Calculated properties

crystal & space group & case & theory & remark & result & experiment \\
\hline
AgCrS2 & R3m & -1% biaxial strain in the (0001) plane & PBEsol & - & largest spin moment on one atom 2.579 μB; energy relative to the unstrained cell 1.351 meV/atom; mean in-plane stress, positive in tension -1.255 GPa & AgCrS2 (R3m): ordered moment 2.66 μB (for Cr, at 1.5 K, by neutron diffraction, on a powder) \\
Ni4TiSiO8 & F-43m & +1.6% uniaxial strain along [001] & PBE & - & largest spin moment on one atom 1.542 μB & - \\
rhombohedral ZnBi$_{2}$MnO$_{6}$ & R3, No. 146 & - & r²SCAN & - & largest spin moment on one atom 2.890 μB & - \\
trigonal Sr$_{5}$V$_{3}$Mn$_{2}$O$_{15}$ & P$\bar{3}$m1, No. 164 & - & r²SCAN & - & largest spin moment on one atom 3.750 μB & - \\
CsMnI3 & P63/mmc & - & LDA & - & largest spin moment on one atom 4.694 μB & ordered moment 3.7 μB (for Mn, at a low temperature, by neutron scattering) \\
monoclinic NbCrFe & Cm, No. 8 & - & PBE & - & largest spin moment on one atom 1.380 μB & - \\
cubic SrCo$_{3}$Sn$_{4}$O$_{12}$ & Im$\bar{3}$, No. 204 & - & r²SCAN & - & largest spin moment on one atom 2.650 μB & - \\
tetragonal SrCaFe$_{2}$O$_{6}$ & P4/mmm, No. 123 & - & PBE & - & largest spin moment on one atom 2.870 μB & - \\
rhombohedral Lu$_{2}$Mn$_{3}$Co$_{4}$ & R$\bar{3}$m, No. 166 & - & PBE & - & largest spin moment on one atom 1.460 μB & - \\
GeCrTe$_{3}$ & - & 2D slab & r²SCAN & - & largest spin moment on one atom 3.244 μB & - \\
VCrCl$_{6}$ & - & 2D slab & r²SCAN & - & largest spin moment on one atom 2.768 μB & - \\
cubic Ni & Fm$\bar{3}$m, No. 225 & collinear AFM, moments changing sign from one (111) plane to the next & LDA & - & largest spin moment on one atom 0.156 μB & Ni (Fm-3m): ordered moment 0.62 μB (for Ni, neutron scattering) \\
rhombohedral Sr$_{3}$InNiO$_{6}$ & R$\bar{3}$c, No. 167 & - & r²SCAN & - & largest spin moment on one atom 1.020 μB & - \\
rhombohedral BiFeO3 & R3c & +1.5% biaxial strain in the (0001) plane & PW91 & - & largest spin moment on one atom 3.709 μB & unstrained BiFeO3 (R3c): ordered moment 3.8 μB (for Fe, approximate) \\
CrFeBr$_{6}$ & - & 2D slab & revPBE & not the ground state & largest spin moment on one atom 3.801 μB & - \\
orthorhombic SrMn$_{4}$InO$_{7}$ & Cmc2$_{1}$, No. 36 & - & PBE+U & - & largest spin moment on one atom 4.490 μB & - \\
CdCl2-type NiCl$_{2}$ & - & - & PBE & - & largest spin moment on one atom 1.476 μB & ordered moment 2.11 μB (for Ni) \\
Ni3VAsO8 & C2/m & - & r²SCAN & - & largest spin moment on one atom 1.680 μB & - \\
trigonal CdMnSe$_{2}$ & P$\bar{3}$m1, No. 164 & - & PBEsol & not the ground state & largest spin moment on one atom 4.119 μB & - \\
rhombohedral NiTiCl$_{6}$ & R3, No. 146 & (0001)-plane biaxial strain: -3% & revPBE & - & largest spin moment on one atom 1.409 μB & - \\
monoclinic Ag$_{4}$Cr$_{3}$CoO$_{8}$ & C2/m, No. 12 & - & PBE+U & - & largest spin moment on one atom 2.950 μB & - \\
orthorhombic Cr$_{2}$O$_{3}$S$_{3}$ & Cmm2, No. 35 & - & LDA & - & largest spin moment on one atom 2.033 μB & - \\
tetragonal Cs$_{6}$CoZnCl$_{10}$ & I$\bar{4}$2m, No. 121 & - & SCAN & - & largest spin moment on one atom 2.470 μB & - \\
Cu2CdPbO4 & P4mm & - & PBEsol & doubtful & largest spin moment on one atom 0.000 μB & - \\